Calculations on Ge3Si5 (space group Pm) (-2.4% uniaxial strain along [100], other dimensions held) with PET-OMat-S (machine-learned potential) yield a strain energy per atom of 5.922 meV atom⁻¹ and an axial stress under uniaxial loading (tensile positive) of -3.732 GPa.
Calculations on monoclinic titanium manganese silicide (TiMnSi<sub>2</sub>) (space group P2<sub>1</sub>) ([001] axis strained uniaxially by +0.5%) with DFT (PBEsol) yield a net spin moment of 0.12 μB/atom.
With r²SCAN+rVV10, we obtain for orthorhombic hafnium molybdenum nitride (HfMoN<sub>2</sub>) (space group Pmm2) (at the lattice parameters of WMoN<sub>2</sub>) a mean density of states in a window of roughly ±0.2 eV centred on E<sub>F</sub> of 0.055 states/eV per atom.
With DFT-LDA, we obtain for orthorhombic Zn-Au-Cu compound ZnAuCu (space group Imma) an enthalpy of formation of 0.09 eV atom⁻¹.
Calculations on WNb2Mo3Co7 (space group R3m) (-0.75% biaxial strain in the (11-20) plane) with DFT (PBEsol) yield a c of 25.16 Å, a crystal density of 10.96 g/cc, an average distance from each atom to its closest neighbor of 2.450 Å, a min. Co–1NN distance of 2.337 Å, a distance from cobalt to the furthest atom in its first coordination sphere of 2.849 Å and a strain perpendicular to the (11-20) plane of 0.557 %.
With DFT (PBEsol), we obtain for orthorhombic calcium zinc oxide (CaZn<sub>3</sub>O<sub>4</sub>) (space group Amm2) (-1% (010) biaxial strain) a strain energy per atom of 1.689 meV atom⁻¹ and an average in-plane stress (σ<sub>xx</sub> + σ<sub>yy</sub>)/2 (tensile > 0) of -1.864 GPa.
With DFT (PBEsol), we obtain for ferroelectric orthorhombic hafnia (+1% (001) biaxial strain) an average volume per atom of 11.0 Å3/atom. Experiment gives unstrained HfO2 (P21/c) a volume of 11.53 Å³/atom (diffraction).
With DFT (PBE), we obtain for monoclinic GeC<sub>5</sub>Si<sub>2</sub> (space group Cm) ([100] axis strained uniaxially by +1%) a strain energy per atom of 1.629 meV atom⁻¹ and an axial stress under uniaxial loading (tensile positive) of 5.498 GPa.
Calculations on monoclinic GeSiN<sub>2</sub>O (space group P2<sub>1</sub>) (-0.75% (010) biaxial strain) with DFT (PBEsol) yield a softest optical mode frequency at q = 0 (negative if unstable) of 158.8 1/cm, a mean clamped-ion dielectric constant of 3.722 and a direction-averaged n(0) of 1.929.
With DFT (PBE), we obtain for Fe2CuNi5 (space group Pmmm) (remark: doubtful: the average over energy may be far from the value at the Fermi level itself, and can even change the other way) a mean density of states in a window of roughly ±0.2 eV centred on E<sub>F</sub> of 0.742 states/eV per atom.
Calculations on AuCu9Ga2 (space group P3m1) (+1.6% biaxial strain in the (0001) plane) with DFT (PBE) yield a strain perpendicular to the (0001) plane of -1.486 %.
With SevenNet-l3i5 (machine-learned potential), we obtain for trigonal CuGaO<sub>2</sub> (copper gallium oxide) (space group P3m1) (remark: without LO-TO splitting) an ω<sub>max</sub>(Γ) of 613 1/cm. Experiment gives CuGaO2 (rhombohedral delafossite, R-3m) a highest zone-centre phonon of 729 cm⁻¹ (Raman spectroscopy).
Calculations on HfSnSi2O8 (space group P2) with r2SCAN meta-GGA yield an enthalpy of formation of -2.71 eV atom⁻¹.
With DFT (PBE), we obtain for Li4Co3Ge (space group R32) a maximum local spin moment of 1.240 Bohr magnetons.
With DFT (PBE), we obtain for Ni3Sn-type MoRh<sub>3</sub> a lattice parameter a of 5.498 Å, a c of 4.367 Å, a crystal density of 11.76 g/cc and an average distance from each atom to its closest neighbor of 2.698 Å. Measurements on it find a = 5.456, c = 4.35 Å.
Calculations on hexagonal Ni-Cu compound NiCu (space group P-6m2) with PW91 (remark: doubtful) yield a mean density of states in a window of roughly ±0.2 eV centred on E<sub>F</sub> of 0.858 states/eV per atom, an electron spin polarization in an energy window around E<sub>F</sub> of -21.43 % and a maximum local spin moment of 0.168 Bohr magnetons.
Calculations on monoclinic ZrO2 (space group P21/c) (-1% biaxial strain in the (010) plane) with DFT (PBE) (remark: doubtful) yield an orientationally averaged effective hole mass (harmonic average) of 2.829 mₑ.
With rev-vdW-DF2, we obtain for orthorhombic MoTeO<sub>6</sub> (space group Pmn2<sub>1</sub>) (-2% (010) biaxial strain) a distance from tellurium to the furthest atom in its first coordination sphere of 1.980 Å and a strain perpendicular to the (010) plane of 2.659 %.
Calculations on monoclinic ordered W<sub>0.5</sub>Mo<sub>0.5</sub>SSe (space group Cm) (+3.6% [010]/[001] shear strain) with r²SCAN+D3(BJ) (remark: without LO-TO splitting) yield an ω<sub>max</sub>(Γ) of 436 1/cm.
Calculations on an atomically thin sheet of BiSbTe<sub>3</sub> with DFT (PBEsol) yield an IP of 5.24 eV.
With DFT (PBE), we obtain for Mn2NCl (space group P3m1) (spins ferromagnetic) a calculated bandgap of 0.00 eV.
Calculations on orthorhombic K<sub>2</sub>Te<sub>3</sub> (potassium tritelluride) (space group Pnma) with DFT (PBEsol) yield a lattice parameter a of 16.04 Å, a lattice constant b of 10.15 Å, a c of 4.435 Å, a crystal density of 4.241 g/cc, an average distance from each atom to its closest neighbor of 3.098 Å and a min. K–1NN distance of 3.470 Å. In the lab, it shows a = 15.952, b = 10.343, c = 4.645 Å (diffraction, on the paper's own axes).
With r2SCAN meta-GGA, we obtain for gamma-Si3N4 (space group Fd-3m) a conduction-band effective mass of 0.38 mₑ. In the lab, Si3N4 (amorphous) shows an electron mass of 0.5 m_e (film, approximate value).
With DFT (PBEsol), we obtain for tetragonal InTe (indium monotelluride) (space group I4/mcm) (+3% (001) biaxial strain) a strain energy per atom of 7.740 meV atom⁻¹ and an average in-plane stress (σ<sub>xx</sub> + σ<sub>yy</sub>)/2 (tensile > 0) of 1.277 GPa.
With DFT (PBEsol), we obtain for Ru2CoPdSi8 (space group R3m) a crystal density of 5.695 g/cc, an average distance from each atom to its closest neighbor of 2.373 Å, a lattice parameter a of 3.786 Å, a c of 41.73 Å and a mean bond length between the Pd site and its 8 nearest neighbours of 2.498 Å.
With r2SCAN meta-GGA, we obtain for tetragonal ordered SrHf<sub>0.5</sub>Ti<sub>0.5</sub>O<sub>3</sub> (space group P4/mmm) a lattice parameter a of 4.027 Å, a c of 7.990 Å, a crystal density of 6.376 g/cc, an average distance from each atom to its closest neighbor of 2.138 Å, a min. Hf–1NN distance of 2.014 Å and a distance from hafnium to the furthest atom in its first coordination sphere of 2.074 Å.
Calculations on an atomically thin sheet of ordered W<sub>0.5</sub>Mo<sub>0.5</sub>O<sub>3</sub> (-2.4% uniaxial strain along the shortest lattice vector) with DFT (PBE) yield a calculated smallest valence-to-conduction band gap at the same k-point of 2.467 eV.
With DFT (PBE), we obtain for monoclinic tantalum tungsten titanium carbide (Ta<sub>4</sub>WTiC<sub>6</sub>) (space group C2/m) (+2.4% (100) biaxial strain) a mean density of states in a window of roughly ±0.4 eV centred on E<sub>F</sub> of 0.349 states/eV per atom, a strain energy per atom of 22.63 meV atom⁻¹ and an average in-plane stress (σ<sub>xx</sub> + σ<sub>yy</sub>)/2 (tensile > 0) of 13.59 GPa.
Calculations on anatase TiO2 (space group I41/amd) with GFN1-xTB (tight binding) yield an average volume per atom of 10.2 Å3/atom. Experiment gives TiO2 (I41/amd) a volume of 11.35 Å³/atom (298 K, diffraction).
Calculations on orthorhombic Hf<sub>3</sub>ZrC<sub>3</sub>P (space group Pmmm) with DFT (PBE) yield a mean density of states in a window of roughly ±0.2 eV centred on E<sub>F</sub> of 0.222 states/eV per atom.
With MACE-MPA-0 (machine-learned potential), we obtain for orthorhombic V<sub>2</sub>W<sub>2</sub>CN<sub>3</sub> (space group Pmm2) (+2% (001) biaxial strain) a strain energy per atom of 15.14 meV atom⁻¹ and an average in-plane stress (σ<sub>xx</sub> + σ<sub>yy</sub>)/2 (tensile > 0) of 12.48 GPa.
With WC, we obtain for hexagonal lanthana (space group P-3m1) (-3% (0001) biaxial strain) an orientationally averaged effective hole mass (harmonic average) of 1.202 mₑ.